Simulation summary

r²SCAN+rVV10 run on PdSeO3 (P21/m), -2.4% biaxial strain in the (001) plane finished: lattice constant a = 3.783 angstrom, unit-cell edge length b = 6.213 angstrom, unit-cell edge length c = 6.350 angstrom, density = 5.259 g/cc, average nearest-neighbor distance = 1.781 angstrom, minimum distance from Pd to its nearest neighbors = 2.007 angstrom; vs experiment: PdSeO3 (P21/m): a = 3.888, b = 6.417, c = 6.105 Å (single crystal, 193 K, single-crystal X-ray diffraction, on the paper's own axes)
DFT (r2SCAN) run on LuY3B4 (Cm), +1.6% (001) biaxial strain finished: lattice constant a = 7.179 angstrom, unit-cell edge length b = 6.468 angstrom, unit-cell edge length c = 6.591 angstrom, density = 5.469 g/cc, average nearest-neighbor distance = 2.163 angstrom, minimum distance from Y to its nearest neighbors = 2.611 angstrom